HSE06 hybrid DFT run on PrLaS3 (space group Pnma) (remark: 4f levels left out) finished: calculated bandgap = 1.66 eV
r2SCAN+rVV10 run on V2CsBr6 (space group P-31m) finished: mass per unit volume = 3.81 g cm⁻³, energy relative to competing phases = 57 meV/atom, cohesive energy of the solid = 3.57 eV atom⁻¹
the study of a defect (r2SCAN, against HSE06's band edges) run on Sn3GeO8 (space group Immm), Ga_i defect finished: defect formation energy at mid-gap under the most favorable growth conditions = -0.58 eV, interstitial formation energy at mid-gap (elemental reference) = -1.70 eV
r2SCAN meta-GGA run on MoGa2 (space group Cmcm), (131) surface finished: surface energy γ = 1.82 J/m²
r2SCAN meta-GGA run on Co3Fe2Ge(11-20) surface (space group P-3m1) finished: E_vac − E_F = 4.80 eV
r2SCAN meta-GGA run on Be3Ta2(001) surface (space group Cmcm) finished: E_vac − E_F = 4.60 eV
r2SCAN meta-GGA run on CrPrGe3(11-20) surface (space group P6_3/mmc) finished: E_vac − E_F = 4.24 eV
PET-MAD, on structures that it relaxed and DFT didn't run on Mo3V3Ge2(10-11) surface (space group R32) (remark: on (10−11), next to V) finished: dissociation barrier of adsorbed H2O (MLIP, on MLIP-relaxed structures) = 0.35 eV, E_TS for H2O dissociation (relaxed and evaluated with an ML potential) = -0.48 eV
r2SCAN meta-GGA run on CoNiGa2 (space group Fm-3m), (111) surface finished: surface energy γ = 1.72 J/m²
r2SCANh run on AgK2As (space group Cmcm), elements: metals finished: minimum anti-site pair energy = 1.84 eV
r2SCAN meta-GGA run on Ca2MgAg3 (space group P63/mmc) finished: shear modulus of elasticity = 21 GPa, E = 54 GPa
G₀W₀@r2SCAN run on Gd2S3-type Y2O3 (space group Pnma), start: r²SCAN finished: minimum direct G0W0 band gap (r2SCAN starting point) = 4.82 eV, difference between the direct and fundamental band gaps (G0W0 from r2SCAN) = 0.00 eV; vs experimental value: Y2O3 (cubic, Ia-3): band gap 5.6 eV
r2SCAN meta-GGA run on Cu16Cd7BeSi8S32 (space group Cm), (110) surface finished: surface energy γ = 0.31 J/m²
r2SCAN+U+rVV10 run on Ni7MnO16 (space group P-3m1) finished: incompressibility = 83 GPa
r2SCAN+rVV10 run on SnGa2Te (space group I-42d) finished: formation energy from the elements = -0.17 eV atom⁻¹
r2SCAN+rVV10 run on Al2RhMn (space group I4/mmm) finished: formation energy from the elements = -0.69 eV atom⁻¹
r2SCAN meta-GGA run on W2Ta8Ti (space group C2/m) finished: volume = 17.5 Å³ per atom
HSE06 hybrid DFT run on thortveitite (Sc2Si2O7) (space group C2/m) finished: calculated bandgap = 6.39 eV
PBEsol, from the Fermi surface run on TaNiGe (space group Pnma) finished: average plasma frequency ω_p = 2.84 eV
RPBE run on Sn3Ba2Sb6(001) surface (space group Pnma) finished: ΔE_H (RPBE) = 0.33 eV
r2SCAN meta-GGA run on Pd3Zr(111) surface (space group Pm-3m) finished: surface energy γ = 1.58 J/m²
r2SCAN+rVV10 run on CdGeSbAs (space group Cc) finished: magnetic moment = 0.00 μB per atom
r2SCAN+rVV10 run on Y2CuTe (space group Cmcm) finished: volume = 25.3 Å³ per atom
r2SCAN meta-GGA run on MnTiB3(010) surface (space group Cmcm) finished: r²SCAN adsorption energy E_ads of molecularly adsorbed H2O = -0.50 eV
r2SCAN meta-GGA run on monoclinic La2SiO5(011) surface finished: surface energy γ = 0.94 J/m²
r2SCAN meta-GGA run on In5Co2Hf4(100) surface (space group P2/m) finished: surface energy γ = 1.30 J/m²
r2SCAN meta-GGA run on Zr3HfN4 (space group Cmmm) finished: formation energy from the elements = -1.93 eV atom⁻¹
r2SCAN+rVV10 run on NiCd2TeO6 (space group P2_1/c) finished: largest site-resolved magnetic moment = 1.66 μ_B, magnetisation μ_0M = 0.00 T, magnetic energy difference ΔE = E_other − E_FM (lowest-energy other order) = -3 meV per magnetic atom
r2SCAN+rVV10 run on Be2SeS(112) surface (space group P-4m2) finished: E_vac − E_VBM = 6.44 eV
the study of a defect (r2SCAN, against HSE06's band edges) run on M'-type TaYO4, Ce_Ta defect finished: defect formation energy at mid-gap under the most favorable growth conditions = 0.58 eV
HSE06 hybrid DFT run on BaGe4O9 (space group P321) finished: volume = 13.3 Å³ per atom; vs experimental value: BaGe4O9 (P3): volume 13.17 Å³/atom (diffraction)
r2SCAN+rVV10, against HSE06's band edges run on alpha-As2Te3 (space group C2/m), interstitial Ga finished: depth of the defect's deepest level from the nearer band edge = 0.29 eV